First-principles data

We ran SevenNet-0 (machine-learned potential) on Nb4O5S5 (P-1) and found that its lowest zone-centre optic mode frequency (negative when imaginary) is -84.52 cm-1. When HgZnS2 (P3m1, no. 156) (P3m1 ordering, 25% unlike pairs) is calculated with HSE06@PBE, the calculated energy band gap is 1.2 eV. We ran PBE+D3(BJ) on LiAgCl2 (R-3m) and found that its lowest zone-centre optic mode frequency (negative when imaginary) is 88.31 cm-1. When Ta2O5 (Cmmm, no. 65) ((001) biaxial strain, ε = -3.6%) is calculated with GGA-PBEsol, the cell volume per atom is 13 Å³/atom. In experiments on unstrained Ta2O5 (Pmmm), the volume is 12.73 Å³/atom (diffraction). When MgPt (P213) is calculated with r2SCAN+rVV10 (remark: doubtful: it includes the strain energy of another functional's geometry), the formation energy per atom is -0.7 eV atom⁻¹. In the lab, it shows a formation enthalpy of -157 kJ/mol, or -0.816 eV per atom (give or take 0.022, at 298 K, by solution calorimetry). When ScBiO3 (P63/mmc, no. 194) is calculated with GGA-PBE, the ρ is 6.426 g/cc, the mean nearest-neighbor separation is 2.250 Å, the cell parameter a is 3.719 Å, the c-axis length is 13.02 Å and the mean Bi-site bond distance (CN = 5) is 2.241 Å. We ran r²SCAN on stannite-type Cu2ZnSnSe4 ((100) biaxial strain, ε = +1%) and found that its cell volume per atom is 23 Å³/atom. Experimentally, unstrained Cu2ZnSnSe4 (I-42m) has a volume of 22.93 Å³/atom (diffraction). When LuSbO3 (R-3, no. 148) is calculated with GGA-PBEsol (remark: doubtful), the harmonic mean of the directional hole effective masses is 3.310 m0. When wurtzite AlAs (P63mc) is calculated with GFN1-xTB (tight binding), the VRH shear modulus G is 27.40 GPa, the E_Hill is 72.37 GPa, the C11 is 106.0 GPa, the C12 is 54.21 GPa, the C13 is 37.53 GPa and the C33 is 134.3 GPa. Measurements on AlAs (F-43m) find a shear modulus of 42.4 GPa and a Young's modulus of 116 GPa. When Hf2ZrGeO8 (Pmm2, no. 25) (fixed Hf2ZrNbO8 cell) is calculated with GGA-PBEsol, the mean nearest-neighbor separation is 2.028 Å and the mean Ge-site bond distance (CN = 4) is 1.994 Å. When NaMg4LaAs4 (P2/m, no. 10) is calculated with GGA-PBEsol, the me* is 0.37 m0. We ran PET-MAD-S 1.6 (machine-learned potential) on Ga2AlN2Sb (Imm2, no. 44) (remark: doubtful: it relaxed to a cell whose proportions differ from the given one's by over 8%) and found that its formation energy per atom is -0.3 eV atom⁻¹. We ran r²SCAN on BaTiO3 (P63/mmc, no. 194) and found that its ρ is 5.270 g/cc, its mean nearest-neighbor separation is 2.154 Å, its cell parameter a is 5.788 Å, its c-axis length is 5.065 Å and its mean O-site bond distance (CN = 2) is 1.968 Å. As measured, BaTiO3 (tetragonal, P4mm) has a density of 6000 kg/m³. We ran PBE0@PBE on InGa3O6 (R3, no. 146) and found that its calculated smallest direct gap is 4.638 eV. Experiment gives In0.5Ga1.5O3 (alloy, monoclinic beta-Ga2O3 type (dominant), C2/m) a band gap of 4.55 eV (film). When Au2BrF (I41md, no. 109) is calculated with r2SCAN+D3(BJ)-ATM (remark: doubtful), the mean clamped-ion dielectric constant is 5.863 and the orientationally averaged refractive index in the long-wavelength limit is 2.421. When ZnGa2S4 (Ama2, no. 40) is calculated with GGA-PBEsol (remark: doubtful: it includes the strain energy of another functional's geometry), the formation energy per atom is -0.7 eV atom⁻¹. We ran GGA-PBE on tetragonal SrHfO3 (I4/mcm) and found that its εs is 39. Measurements on SrHfO3 (Pnma) find a static permittivity of 31 (ceramic, at 1 MHz). We ran GGA-PBEsol on SnC2O6 (C222) and found that its me* is 0.65 m0. We ran GGA-PBEsol on cubic SrF2 ((110) biaxial strain, ε = +1%) and found that its ρ is 4.300 g/cc, its mean nearest-neighbor separation is 2.497 Å, its shortest bond length from F to its first coordination sphere is 2.497 Å, its maximum first-shell F–neighbour separation r_max is 2.517 Å and its perpendicular strain ε⊥ along the (110) normal is -0.850 %. In the lab, unstrained SrF2 (fluorite, Fm-3m) shows a density of 4.277 g/cm³ (from X-ray cell). We ran MACE-MPA-0+D3(BJ) (machine-learned potential) on LaBiAl2O6 (R32, no. 155) (sheared by +1.12% between the [1-100] and [0001] axes) (remark: doubtful: the cells may differ in a second way, such as a distortion that only some of them made, so their differences needn't come from the stated change) and found that its E_strained − E_unstrained is -1.530 meV per atom and its shearing stress is 0.383 GPa. When CaMg2Bi2 (P-3m1, no. 164) is calculated with GGA-PBEsol, the calculated energy band gap is 0.5 eV. When CoAuSi4 (R-3m, no. 166) ((10-10) biaxial strain, ε = +0.8%) is calculated with GGA-PBE, the cell volume per atom is 15 Å³/atom. We ran MACE-MPA-0 (machine-learned potential) on InPbS2 (P4/mmm, no. 123) and found that its C44 is 13.06 GPa, its VRH Poisson's ratio is 0.331, its longitudinal acoustic velocity (polycrystalline average) is 3.586 km s⁻¹, its isotropic aggregate VS is 1.804 km s⁻¹ and its θD^el is 205.5 K. When YAuCu4 (F-43m, no. 216) is calculated with GGA-PBE, the cell parameter a is 7.147 Å, the ρ is 9.825 g/cc, the mean nearest-neighbor separation is 2.661 Å, the shortest bond length from Y to its first coordination sphere is 2.965 Å and the maximum first-shell Y–neighbour separation r_max is 3.095 Å. When MgZn (Fd-3m) is calculated with LDA (VWN), the density of states N(E) averaged over approximately EF ± 0.2 eV is 0.338 states/eV per atom and the mean Fermi velocity ⟨vF⟩ is 11.87 10⁵ m/s. We ran GGA-PBEsol on a two-dimensional (2D) nanosheet of Ge2SSe and found that its cell parameter a is 3.846 Å, its unit cell dimension b is 4.063 Å, its mean nearest-neighbor separation is 2.440 Å and its thickness excluding van der Waals radii is 2.488 Å. We ran GGA-PBE on rock-salt CdTe (Fm-3m, no. 225) and found that its density of states N(E) averaged over approximately EF ± 0.2 eV is 0.444 states/eV per atom and its mean Fermi velocity ⟨vF⟩ is 5.296 10⁵ m/s. When Al6P5N (P31m, no. 157) ((0001) biaxial strain, ε = -1.2%) is calculated with PET-OMAD-S (machine-learned potential), the E_strained − E_unstrained is 3.365 meV per atom and the average in-plane stress (tensile positive) is -2.502 GPa. When ScTaO4 (Cmc21) (at 10 GPa) is calculated with MACE-MPA-0 (machine-learned potential), the cell volume per atom is 12 Å³/atom. When AgTaO3 (Pm-3m, no. 221) is calculated with GGA-PBEsol, the cell parameter a is 3.955 Å, the ρ is 9.042 g/cc, the mean nearest-neighbor separation is 2.141 Å, the shortest bond length from Ag to its first coordination sphere is 2.796 Å and the maximum first-shell Ag–neighbour separation r_max is 2.796 Å. Experimentally, AgTaO3 (perovskite type) has a density of 9.244 g/cm³ (X-ray cell volume). We ran GGA-PBE on ZnGaS2Cl (P2/m) (at 1.5 GPa) and found that its cell volume per atom is 20 Å³/atom. We ran GGA-PBE on Co2Pt3PdNi2 (Pmm2) (-1% biaxial strain in the (100) plane) and found that its cell parameter a is 3.790 Å, its unit cell dimension b is 3.782 Å, its c-axis length is 7.428 Å, its ρ is 14.46 g/cc, its mean nearest-neighbor separation is 2.602 Å and its shortest bond length from Pd to its first coordination sphere is 2.631 Å.